Calculations on LaZnPO (space group P4/nmm, No. 129) with DFT-HSE06 yield a volume of 18.2 A^3/atom.
Calculations on thiospinel magnesium thiochromite with DFT-r2SCAN yield a volume of 18.8 A^3/atom.
Calculations on Ag5Zn4Al (space group P4/mmm) with DFT-r2SCAN yield a volume of 15.6 A^3/atom.
Calculations on wurtzite-kesterite copper zinc silicon sulfide with DFT-r2SCAN yield a volume of 17.9 A^3/atom. As measured, Cu2ZnSiS4 (Pmn21) has a volume of 18.26 Å³/atom (296 K, diffraction).
Calculations on YAgHg2F8 (space group I-4m2) with DFT-r2SCAN yield a volume of 14.2 A^3/atom.
With DFT-r2SCAN, we obtain for Pd7Ag3 (space group C2/m) (no spin) a volume of 15.6 A^3/atom.
Calculations on Fe2WO6 (space group P42/mnm) with r2SCAN+U yield a volume of 10.7 A^3/atom. In experiments on Fe2WO6 (Pbcn), the volume is 10.59 Å³/atom (diffraction).
Calculations on Hf4BN3 (space group P63/mmc, No. 194) with DFT-r2SCAN yield a volume of 12.3 A^3/atom.
Calculations on Ba3PbF8 (space group I4/mmm, No. 139) with DFT-r2SCAN yield a volume of 19.2 A^3/atom.
Calculations on Fe5Ga3Ge2 (space group Cmcm) with DFT-r2SCAN yield a volume of 13.8 A^3/atom.
With vdW-DF-cx, we obtain for rucklidgeite (PbBi2Te4) (space group R-3m) a volume of 33.7 A^3/atom.
With r2SCAN+D4, we obtain for trisulfane (space group Fdd2, No. 43) a volume of 18.8 A^3/atom.
Calculations on La2Mn2O3Se2 (space group I4/mmm) with DFT-r2SCAN yield a volume of 18.0 A^3/atom.
Calculations on CaBeO2 (space group P3121, No. 152) with DFT-r2SCAN yield a volume of 10.5 A^3/atom.
Calculations on Na2MgSnSe4 (space group I-4, No. 82) with DFT-r2SCAN yield a volume of 29.4 A^3/atom.
Calculations on PdZrF6 (space group Fm-3m, No. 225) with DFT-HSE06 yield a volume of 18.2 A^3/atom.
Calculations on Sc4V2O9 (space group P-3c1, No. 165) with DFT-HSE06 yield a volume of 11.1 A^3/atom.
With DFT-HSE06, we obtain for Cs2Ni2CoSe4 (space group P-1, No. 2) a volume of 28.9 A^3/atom.
With r2SCAN+U, we obtain for Ba3CoO5 (space group I4/mcm, No. 140) a volume of 17.2 A^3/atom.
Calculations on ScNb2O6 (space group P21/c) with DFT-r2SCAN yield a volume of 11.9 A^3/atom.
With DFT-r2SCAN, we obtain for CuNi2Te4 (space group Fd-3m) a volume of 22.5 A^3/atom.
With DFT-r2SCAN, we obtain for Hf2Co3Ni4 (space group C2/m, No. 12) a volume of 12.6 A^3/atom.
With r2SCAN+U, we obtain for mawbyite (PbFe2(AsO4)2(OH)2) a volume of 11.6 A^3/atom. Experiment gives it a volume of 11.50 Å³/atom (diffraction).
With r2SCAN+rVV10, we obtain for GaSbTe (space group Pnma, No. 62) a volume of 31.2 A^3/atom.
Calculations on Lu2Fe2Cl (space group P63/mmc, No. 194) with DFT-r2SCAN yield a volume of 19.7 A^3/atom.
Calculations on FeSbTe (space group P21/c, No. 14) (spin-unpolarized) with DFT-r2SCAN yield a volume of 20.5 A^3/atom.
With DFT-r2SCAN, we obtain for Ca4Ga3Ge (space group Pmm2, No. 25) a volume of 25.9 A^3/atom.
With r2SCAN+rVV10, we obtain for La4CS3 (space group P2/c, No. 13) a volume of 24.4 A^3/atom.
With DFT-HSE06, we obtain for MnTi2S6 (space group P-3m1, No. 164) a volume of 21.9 A^3/atom.
Calculations on digallium pentatelluride (space group I4/m, No. 87) with r2SCAN+rVV10 yield a volume of 31.4 A^3/atom.
With DFT-r2SCAN, we obtain for ScFeCo2 (space group R-3m, No. 166) a volume of 13.6 A^3/atom.
Calculations on Mg3Al2Se6 (space group R-3m, No. 166) with r2SCAN+rVV10 yield a volume of 22.6 A^3/atom.